{"compound": "hexagonal Al₄SiC₄", "method": "r²SCANh", "formation energy [eV per atom]": -0.2}
{"compound": "Sc4GaS3", "space_group": "I4/mmm", "system": "pH: 7", "method": "a Pourbaix diagram (r²SCAN, with tabulated energies of ions and oxides)", "driving force to decompose in water at pH 7 and 1.23 V [eV per atom]": 6.02, "share of its atoms other than O and H that dissolve or leave as gas at pH 7 and 1.23 V [%]": 38, "volume of the solids with oxygen that it turns into at pH 7 and 1.23 V, over its own": 1.0}
{"compound": "SrSe₃", "space_group": "Pc, no. 7", "system": "plane: (1 0 -1), donors: 10, acceptors: 10, bias: 0.3, permittivity: 13.6", "method": "HSE06 with spin-orbit coupling", "calculated excess of its least direct gap over that gap [eV]": 0.04, "density-of-states mass of the n side's electrons [mₑ]": 1.28}
{"compound": "ScB₃O₆", "space_group": "Ibam, no. 72", "system": "temperature: 300", "method": "HSE", "lattice thermal conductivity along c at 300 K by the Boltzmann equation in HSE06 [W/(m K)]": 9.23}
{"compound": "hexagonal Ge₂Sb₂Te₅", "method": "r²SCAN+rVV10", "bulk modulus [GPa]": 33, "expt.": "bulk modulus = 44 GPa (trigonal, Birch-Murnaghan fit)"}
{"compound": "HfTiCN", "space_group": "R3m, no. 160", "method": "r²SCAN+rVV10", "bulk modulus [GPa]": 268}
{"compound": "ordered GaSe₀.₇₅S₀.₂₅", "space_group": "P6₃mc, no. 186", "method": "a photodiode's simulation (drift-diffusion, with HSE06's gap and AMSET on r²SCAN's bands)", "photodiode bandwidth [GHz]": 24.25, "bandwidth-efficiency product [GHz]": 12.73, "saturation current density [A/cm²]": 5349.5}
{"compound": "delafossite CuFeO2", "space_group": "R-3m", "method": "Meep, on r²SCAN+U with the gap of HSE06", "wire-grid extinction ratio at 193 nm [dB]": 20.7, "wire-grid transmittance at 193 nm [%]": 27}
{"compound": "AgPS", "space_group": "Pnma, no. 62", "method": "r²SCANh", "magnetic moment [μB per atom]": 0.0}
{"compound": "Sc6Ni2N", "space_group": "P21/c", "method": "isotropic Eliashberg theory in r²SCAN", "superconducting temperature by isotropic Eliashberg theory in r2SCAN [K]": 7.4}
{"compound": "In3AsTe3", "space_group": "Cm", "method": "r²SCAN", "remark": "without scattering by electrons", "lattice thermal conductivity along a at 300 K by the Boltzmann equation in r2SCAN [W/(m K)]": 1.94, "lattice thermal conductivity along b at 300 K by the Boltzmann equation in r2SCAN [W/(m K)]": 3.48, "lattice thermal conductivity along c at 300 K by the Boltzmann equation in r2SCAN [W/(m K)]": 1.87, "mean lattice thermal conductivity with one isotope of each element at 300 K by the Boltzmann equation in r2SCAN [W/(m K)]": 2.43, "lattice thermal conductivity in its best direction at 300 K by the Boltzmann equation in r2SCAN [W/(m K)]": 3.48}
{"compound": "Sr₃DyRhO₆", "space_group": "R3̄c, no. 167", "method": "r²SCAN+rVV10", "formation energy [eV per atom]": -2.9}
{"compound": "(311̄)-oriented La₂Al₇ surface", "space_group": "C2/m, no. 12", "method": "r²SCAN", "surface energy [J/m²]": 1.0}
{"compound": "InGeTe₂", "space_group": "R3̄m, no. 166", "method": "r²SCAN+rVV10", "formation energy [eV per atom]": -0.2}
{"compound": "NaBiS₂", "space_group": "R3̄m, no. 166", "method": "G0W0@r²SCAN (with r²SCAN's spin-orbit coupling added)", "calculated least direct gap by G0W0 with spin-orbit coupling [eV]": 1.80, "calculated excess of the least direct gap over the band gap by G0W0 with spin-orbit coupling [eV]": 0.09}
{"compound": "KInTe₂", "space_group": "I4/mcm, no. 140", "method": "AMSET without the carriers' screening of phonons (r²SCAN's bands fitted to HSE06's, with spin-orbit coupling)", "share of polar phonons in the pure crystal's scattering of holes at 300 K [%]": 98, "ratio of the best axis's peak power factor with holes at 300 K by AMSET to the worst axis's at that doping": 1.6, "peak power factor with holes at 300 K by AMSET along the best axis [μW/(cm K²)]": 10.5, "conductivity with 10¹⁹ holes per cm³ at 300 K by AMSET [S/cm]": 20, "mobility with 10¹⁹ holes per cm³ at 300 K by AMSET [cm²/(V s)]": 12}
{"compound": "BaSn2", "space_group": "P-3m1", "system": "(01-11) surface", "method": "r²SCAN+rVV10", "work function [eV]": 3.7}
{"compound": "La4Te3", "space_group": "I-43d", "system": "(321) surface", "method": "r²SCAN", "surface energy [J/m²]": 0.8}
{"compound": "Pb₅Te₆", "space_group": "C2/m, no. 12", "method": "r²SCAN+rVV10", "shear modulus [GPa]": 10, "Young's modulus [GPa]": 27}
{"compound": "Hf3Si2", "space_group": "P4/mbm", "method": "Eliashberg theory (on r²SCAN's linear response, with PBEsol's spin-orbit correction)", "product of λ and the phonons' mean square energy in r2SCAN, with any correction for spin-orbit coupling [meV²]": 225, "logarithmic mean energy of the phonons that couple in r2SCAN, with any correction for spin-orbit coupling [meV]": 17.6}
{"compound": "I-Cu₂WS₄", "method": "r²SCAN+D4", "calculated least direct gap [eV]": 1.98}
{"compound": "NbCoB₂", "space_group": "Pnma, no. 62", "method": "r²SCAN", "volume [Å³ per atom]": 10, "expt.": "volume = 9.72 Å³/atom (diffraction)"}
{"compound": "BaBi2O6", "space_group": "P-31m", "method": "r²SCAN+rVV10", "shear modulus [GPa]": 33, "Young's modulus [GPa]": 86}
{"compound": "Ba3Co(CN)3", "space_group": "P63/m", "method": "r²SCAN", "shear modulus [GPa]": 25, "Young's modulus [GPa]": 66}